At the SevenNet-0 (machine-learned potential) level, BaGa2O4 (Pnma) (remark: without LO-TO splitting) shows an ω_max(Γ) of 581 1/cm.
According to r2SCAN, paramontroseite VO2 (Pnma) (+1% uniaxial strain parallel to [001]) has a maximum first-shell bond length around oxygen of 2.088 angstrom and a mean lateral strain ε_lat of -0.315 %.
At the r2SCAN level, Ir8Li3MgGe4 (I4/mmm) shows a theoretical density of 14.61 g/cc, an average nearest-neighbor distance ⟨d_NN⟩ of 2.572 angstrom, an a of 6.017 angstrom, a c lattice constant of 11.76 angstrom and an average distance from the Mg site to its 8 nearest neighbors of 2.632 angstrom.
At the PBEsol level, Pt4Cu3Sn (I4/mmm) shows a volume per atom of 14.2 Å³ per atom.
At the r2SCAN level, Hg2PbTe3 (Cmc21) shows a theoretical density of 7.036 g/cc, an average nearest-neighbor distance ⟨d_NN⟩ of 2.874 angstrom, an a of 14.09 angstrom, a cell length b of 8.872 angstrom, a c lattice constant of 7.486 angstrom and an average distance from the Pb site to its 4 nearest neighbors of 3.164 angstrom.
At the TASK level, 2H-SnS2 (P-3m1) (+3.6% shear strain between [1-100] and [11-20]) shows an effective mass of electrons of 0.50 mₑ.
According to PBEsol, BaCaMg4Bi4 (Cmme) has a volume per atom of 30.2 Å³ per atom.
At the SevenNet-0+D3(BJ) (machine-learned potential) level, MgHg4S5 (P63mc) shows a bulk modulus B_0 of 53 GPa.
At the PBEsol level, Pt8Cu (I4/mmm) (in the Rh8Cu lattice) shows a mean density of states in a window of roughly ±0.2 eV centred on E_F of 1.084 states/eV per atom, a Voigt–Reuss–Hill shear modulus of 129.4 GPa, a VRH-averaged elastic modulus E of 353.6 GPa, a C11 of 640.6 GPa, a C12 of 300.7 GPa and a C13 of 385.4 GPa.
At the PBEsol level, W4IrPt3 (Fmm2) (+0.8% uniaxial strain parallel to [010]) shows a mean density of states in a window of roughly ±0.2 eV centred on E_F of 0.568 states/eV per atom, a strain energy of 1.740 meV atom⁻¹ and a uniaxial tensile stress (negative in compression) of 4.556 GPa.
At the HSE06 level, La2AlTe (R-3m) shows a Θ_D (elastic) of 220.9 K.
According to B3LYP, C7H10Se5 (P1) has a calculated minimum direct band gap of 2.862 eV.
At the PBEsol level, Sb2Se (C2/m) shows a theoretical density of 5.901 g/cc, an average nearest-neighbor distance ⟨d_NN⟩ of 2.737 angstrom, an a of 13.82 angstrom, a cell length b of 4.012 angstrom, a c lattice constant of 13.42 angstrom and a conventional unit cell angle β of 102.8 degrees.
According to rSCAN, Sr2CN2Cl2 (P-3m1) has a calculated energy gap of 3.90 eV.
At the HSE06 level, NiB4 (R-3m) (-1.6% biaxial strain in the (0001) plane) shows a volume per atom of 7.0 Å³ per atom.
At the HSE06 level, Cu3TaS3Te (R3m) shows a volume per atom of 22.8 Å³ per atom.
According to r2SCAN, CrRu5Si4 (P4/mmm) (remark: not the ground state) has a volume per atom of 12.6 Å³ per atom.
At the MGGAC level, HfAl2F8 (C2/m) (remark: doubtful) shows an effective mass of electrons of 9.12 mₑ.
According to rev-vdW-DF2, CaZnAsI (R-3m) (+1.8% shear strain between [1-100] and [0001]) has a calculated energy gap of 0.54 eV.
At the GFN1-xTB (tight binding) level, Pb4SnSe2Te3 (R-3m) (+0.75% (0001) biaxial strain) shows a volume per atom of 27.6 Å³ per atom.
According to PBEsol, Pb3Au2Hg2Sb4 (P-3m1) (on the lattice of Ca3Au2Hg2Sb4) (remark: doubtful: the average over energy may be far from the value at the Fermi level itself, and can even change the other way) has a mean density of states in a window of roughly ±0.4 eV centred on E_F of 0.341 states/eV per atom.
At the GAM level, Y8InSb3Te4 (R-3m) (remark: doubtful: it includes the strain energy of another functional's geometry) shows an E_form of -0.62 eV per atom.
At the DD-RSH-CAM level, SrLu2HfO6 (R-3) (in the SrLa2HfO6 lattice) shows a calculated minimum direct band gap of 6.163 eV.
At the PBEsol level, Cu2AgSb (P4/mmm) shows a C33 of 151.6 GPa, a C44 of 30.84 GPa, an isotropic Poisson ratio (VRH) of 0.383, a v_L (polycrystal) of 4.079 km s⁻¹, a transverse sound velocity v_t of the polycrystalline aggregate of 1.775 km s⁻¹ and a Θ_D (elastic) of 238.5 K.
At the r2SCAN level, SrCa3Cu4 (P3m1) (+2% uniaxial strain parallel to [1-100]) shows a mean lateral strain ε_lat of -0.588 %.
According to PBEsol+D3(BJ), A7 P (R-3m) has a volume per atom of 13.9 Å³ per atom. Experiment gives P (Cmce) a volume of 19.03 Å³/atom (293 K, diffraction).
According to LDA, 2H-MoTe2 (P63/mmc) (+1.5% biaxial strain in the (11-20) plane, other dimensions held) has a calculated energy gap of 0.68 eV. In experiments on unstrained MoTe2 (2H, P63/mmc), the band gap is 0.88 eV (300 K, infrared measurement at ambient conditions).
According to HSE06, Mo3C2 (P4/mbm) has a mean density of states in a window of roughly ±0.2 eV centred on E_F of 0.496 states/eV per atom.
According to LMBJ, C4H8N3O4P (P1) (remark: doubtful) has a m_h* (harmonic average over directions) of 7.418 mₑ.
At the HSE06 level, Sr3Pd (P6322) shows a volume per atom of 44.0 Å³ per atom.
According to SevenNet-0 (machine-learned potential), CrVHfN3 (P3m1) has an E_form of -1.10 eV per atom.
According to PBEsol, Au2CuIn (P4/mmm) has an E_form of -0.09 eV per atom.